Benchmark for GdIn (Pm-3m)

Volume. Measurements give 28.09 Å³/atom (diffraction). Calculations give 26.19 Å³/atom with DFT-PBEsol, 27.51 Å³/atom with PET-OMat-S (machine-learned potential) and 27.19 Å³/atom with DFT-r2SCAN.

Lattice constant a. Measurements give 3.83 Å (diffraction). Calculations give 3.741 Å with DFT-PBEsol.